Computed values

Crystal	Symmetry	Case	Method	Remark	Result	experiment
rock-salt HfN	Fm-3m	at 10 GPa	CHGNet 0.3.0 (machine-learned potential)	-	shear modulus (VRH average) 50.21 GPa; VRH-averaged elastic modulus E 141.4 GPa; second-order elastic constant C11 376.0 GPa; second-order elastic constant C12 199.3 GPa; second-order elastic constant C44 33.74 GPa; Poisson's ratio from the Hill-averaged bulk and shear moduli 0.409	HfN (Fm-3m) at ambient pressure: C44 150 GPa (295 K, neutron scattering), Poisson's ratio 0.28 (sound velocity); HfN (cubic, Fm-3m) at ambient pressure: shear modulus 202 GPa; HfN (rock salt, Fm-3m) at ambient pressure: Young's modulus 411 GPa, C11 679 GPa, C12 119 GPa
Mo2SiGe3	Amm2	-	PET-OMat-S (machine-learned potential)	-	shear modulus (VRH average) 132.4 GPa; VRH-averaged elastic modulus E 312.7 GPa	-
Ag11CuSn4	Pm, no. 6	-	SevenNet-0 (machine-learned potential)	-	shear modulus (VRH average) 11.01 GPa; VRH-averaged elastic modulus E 31.48 GPa	-
HfTaO4	P4/mmm, no. 123	-	SevenNet-0 (machine-learned potential)	-	shear modulus (VRH average) 85.64 GPa; VRH-averaged elastic modulus E 231.1 GPa; second-order elastic constant C11 366.6 GPa; second-order elastic constant C12 261.6 GPa; second-order elastic constant C13 146.8 GPa; second-order elastic constant C33 458.6 GPa	-
Sc2YN3	I4/mmm, no. 139	-	PET-OMat-S (machine-learned potential)	-	shear modulus (VRH average) 133.6 GPa; VRH-averaged elastic modulus E 319.0 GPa; second-order elastic constant C11 355.5 GPa; second-order elastic constant C12 73.53 GPa; second-order elastic constant C13 89.39 GPa; second-order elastic constant C33 347.8 GPa	-
InBPAs	P-4m2, no. 115	-	DFT (PBE)	-	shear modulus (VRH average) 40.13 GPa; VRH-averaged elastic modulus E 103.7 GPa; second-order elastic constant C11 132.8 GPa; second-order elastic constant C12 52.21 GPa; second-order elastic constant C13 55.72 GPa; second-order elastic constant C33 156.9 GPa	-
Mg5S2Se2Te	R3m, no. 160	-	PET-OMat-S (machine-learned potential)	-	shear modulus (VRH average) 15.58 GPa; VRH-averaged elastic modulus E 41.85 GPa; second-order elastic constant C11 66.73 GPa; second-order elastic constant C12 35.77 GPa; second-order elastic constant C13 29.51 GPa; second-order elastic constant C33 76.37 GPa	-
Sr	Im-3m	-	PET-OMAD-S (machine-learned potential)	-	shear modulus (VRH average) 8.05 GPa; VRH-averaged elastic modulus E 19.62 GPa; second-order elastic constant C11 15.67 GPa; second-order elastic constant C12 9.59 GPa; second-order elastic constant C44 15.09 GPa; Poisson's ratio from the Hill-averaged bulk and shear moduli 0.218	Sr (Fm-3m): Young's modulus 15.7 GPa; Sr (fcc, Fm-3m): shear modulus 6.08 GPa (298 K, annealed), Poisson's ratio 0.28 (polycrystal, derived from measured elastic moduli)
HfWMo2N4	C2/m, no. 12	-	SevenNet-l3i5 (machine-learned potential)	-	shear modulus (VRH average) 101.2 GPa; VRH-averaged elastic modulus E 267.1 GPa; Poisson's ratio from the Hill-averaged bulk and shear moduli 0.320; aggregate compressional wave velocity VP 5.675 km s⁻¹; polycrystalline transverse sound velocity 2.922 km s⁻¹; Debye temperature derived from elastic moduli 442.3 K	-
Fe2CoPtB2	Cm, no. 8	-	SevenNet-0 (machine-learned potential)	-	shear modulus (VRH average) 46.24 GPa; VRH-averaged elastic modulus E 129.9 GPa	-
Al3P2As	Imm2, no. 44	-	PET-OMat-S (machine-learned potential)	-	shear modulus (VRH average) 44.03 GPa; VRH-averaged elastic modulus E 111.0 GPa	-
cubic GeSe	-	-	DFT (PBE)	-	shear modulus (VRH average) 44.41 GPa; VRH-averaged elastic modulus E 106.0 GPa; second-order elastic constant C11 158.1 GPa; second-order elastic constant C12 7.33 GPa; second-order elastic constant C44 30.70 GPa; Poisson's ratio from the Hill-averaged bulk and shear moduli 0.193	-
CoAl	Pm-3m	on the lattice of RuAl	SevenNet-0 (machine-learned potential)	-	shear modulus (VRH average) 34.93 GPa; VRH-averaged elastic modulus E 89.45 GPa; second-order elastic constant C11 96.76 GPa; second-order elastic constant C12 53.43 GPa; second-order elastic constant C44 48.12 GPa; Poisson's ratio from the Hill-averaged bulk and shear moduli 0.280	unstrained CoAl (B2, Pm-3m): Young's modulus 294 GPa
CdHgS2	P-4m2, no. 115	-	Stillinger-Weber (force field)	-	shear modulus (VRH average) 32.34 GPa; VRH-averaged elastic modulus E 83.16 GPa; second-order elastic constant C11 110.7 GPa; second-order elastic constant C12 34.89 GPa; second-order elastic constant C13 47.77 GPa; second-order elastic constant C33 99.91 GPa	-
InPbSe2	P4/mmm	-	MACE-MPA-0 (machine-learned potential)	-	shear modulus (VRH average) 18.16 GPa; VRH-averaged elastic modulus E 48.22 GPa; second-order elastic constant C11 69.58 GPa; second-order elastic constant C12 43.66 GPa; second-order elastic constant C13 25.42 GPa; second-order elastic constant C33 90.36 GPa	-
PdPTe	Cm	-	MACE-MPA-0 (machine-learned potential)	doubtful: it relaxed to a cell whose proportions differ from the given one's by over 8%	shear modulus (VRH average) 23.58 GPa; VRH-averaged elastic modulus E 63.93 GPa; Poisson's ratio from the Hill-averaged bulk and shear moduli 0.356; aggregate compressional wave velocity VP 3.787 km s⁻¹; polycrystalline transverse sound velocity 1.792 km s⁻¹; Debye temperature derived from elastic moduli 221.2 K	-
Ta8C5	R-3m	-	PET-MAD-S 1.6 (machine-learned potential)	-	shear modulus (VRH average) 127.9 GPa; VRH-averaged elastic modulus E 326.1 GPa; second-order elastic constant C11 418.4 GPa; second-order elastic constant C12 134.1 GPa; second-order elastic constant C13 160.9 GPa; second-order elastic constant C33 425.3 GPa	-
RuCu3Al8	C222, no. 21	-	PET-MAD-S 1.6 (machine-learned potential)	-	shear modulus (VRH average) 24.42 GPa; VRH-averaged elastic modulus E 68.28 GPa	-
trigonal Te	-	-	DFT (PBE)	-	shear modulus (VRH average) 14.45 GPa; VRH-averaged elastic modulus E 35.06 GPa; second-order elastic constant C11 28.13 GPa; second-order elastic constant C12 6.71 GPa; second-order elastic constant C13 19.50 GPa	shear modulus 16 GPa (trigonal), Young's modulus 41 GPa, C11 32.57 GPa (single crystal), C12 9 GPa (single crystal, 293 K, ultrasonic), C13 25 GPa (trigonal, single crystal)
CoNiAl3	R3m, no. 160	-	PET-OMat-S (machine-learned potential)	-	shear modulus (VRH average) 51.62 GPa; VRH-averaged elastic modulus E 133.7 GPa; second-order elastic constant C11 165.3 GPa; second-order elastic constant C12 87.15 GPa; second-order elastic constant C13 70.63 GPa; second-order elastic constant C33 192.2 GPa	-
Mg2TiGeO6	R3	-	MACE-MPA-0 (machine-learned potential)	-	shear modulus (VRH average) 82.34 GPa; VRH-averaged elastic modulus E 210.4 GPa; second-order elastic constant C11 311.5 GPa; second-order elastic constant C12 128.8 GPa; second-order elastic constant C13 76.35 GPa; second-order elastic constant C33 252.3 GPa	-
HMnSe2	Cmcm, no. 63	-	PET-OMat-S (machine-learned potential)	-	shear modulus (VRH average) 15.93 GPa; VRH-averaged elastic modulus E 42.17 GPa; Poisson's ratio from the Hill-averaged bulk and shear moduli 0.324; aggregate compressional wave velocity VP 3.632 km s⁻¹; polycrystalline transverse sound velocity 1.853 km s⁻¹; Debye temperature derived from elastic moduli 231.1 K	-
Mn5Pt2Pd3	P2/m, no. 10	-	SevenNet-0 (machine-learned potential)	-	shear modulus (VRH average) 36.12 GPa; VRH-averaged elastic modulus E 100.6 GPa	-
MgZr2N3Cl	P4/mmm	-	DFT (r2SCAN)	-	shear modulus (VRH average) 75.28 GPa; VRH-averaged elastic modulus E 196.1 GPa; second-order elastic constant C11 391.6 GPa; second-order elastic constant C12 68.92 GPa; second-order elastic constant C13 47.89 GPa; second-order elastic constant C33 379.6 GPa	-
Li2AsTaO6	R3, no. 146	-	MACE-MPA-0+D3(BJ) (machine-learned potential)	-	shear modulus (VRH average) 50.38 GPa; VRH-averaged elastic modulus E 127.3 GPa; second-order elastic constant C11 243.4 GPa; second-order elastic constant C12 99.68 GPa; second-order elastic constant C13 17.29 GPa; second-order elastic constant C33 127.2 GPa	-
NbTaSi	Ima2	-	MACE-MPA-0 (machine-learned potential)	-	shear modulus (VRH average) 106.9 GPa; VRH-averaged elastic modulus E 279.9 GPa; Poisson's ratio from the Hill-averaged bulk and shear moduli 0.309; aggregate compressional wave velocity VP 6.130 km s⁻¹; polycrystalline transverse sound velocity 3.222 km s⁻¹; Debye temperature derived from elastic moduli 423.7 K	-
CdZnTe2	I-42d, no. 122	-	DFT-LDA	-	shear modulus (VRH average) 17.86 GPa; VRH-averaged elastic modulus E 47.69 GPa; second-order elastic constant C11 63.64 GPa; second-order elastic constant C12 40.72 GPa; second-order elastic constant C13 40.81 GPa	-
SnZrO3	Pm-3m, no. 221	at p = 5 GPa	DFT (PBEsol)	-	shear modulus (VRH average) 82.52 GPa; VRH-averaged elastic modulus E 216.4 GPa; second-order elastic constant C11 369.4 GPa; second-order elastic constant C12 102.2 GPa; second-order elastic constant C44 59.16 GPa	-
NiS	P4_2/mmc, no. 131	-	PET-OMat-S (machine-learned potential)	-	shear modulus (VRH average) 23.04 GPa; VRH-averaged elastic modulus E 64.58 GPa; second-order elastic constant C11 166.2 GPa; second-order elastic constant C12 39.40 GPa; second-order elastic constant C13 101.8 GPa; second-order elastic constant C33 225.0 GPa	-
Gd2CoGa4Al4	P4/mmm, no. 123	-	MACE-MPA-0 (machine-learned potential)	-	shear modulus (VRH average) 58.62 GPa; VRH-averaged elastic modulus E 141.4 GPa; second-order elastic constant C11 158.4 GPa; second-order elastic constant C12 32.64 GPa; second-order elastic constant C13 47.48 GPa; second-order elastic constant C33 149.1 GPa	-
MoRh	P4/mmm, no. 123	-	MACE-MPA-0 (machine-learned potential)	-	shear modulus (VRH average) 158.4 GPa; VRH-averaged elastic modulus E 401.9 GPa; Poisson's ratio from the Hill-averaged bulk and shear moduli 0.269; aggregate compressional wave velocity VP 6.708 km s⁻¹; polycrystalline transverse sound velocity 3.772 km s⁻¹; Debye temperature derived from elastic moduli 508.6 K	-
PbHg2ZnTe4	Aem2, no. 39	-	MACE-MPA-0 (machine-learned potential)	-	shear modulus (VRH average) 2.94 GPa; VRH-averaged elastic modulus E 8.56 GPa; Γ-point frequency of the computational cell's topmost phonon branch 147.5 cm-1; energy per atom referenced to the Pmm2 atomic arrangement 11.93 meV atom⁻¹	-